compound, space group, case, functional, mean atomic volume [A^3/atom], observed
LiCoFeO3, C2, -, r2SCAN, 9, -
y-YDS, -, (001) in-plane biaxial strain of +2%, PBEsol, 13, unstrained Y2Si2O7 (P21/m): volume = 12.79 Å³/atom (diffraction)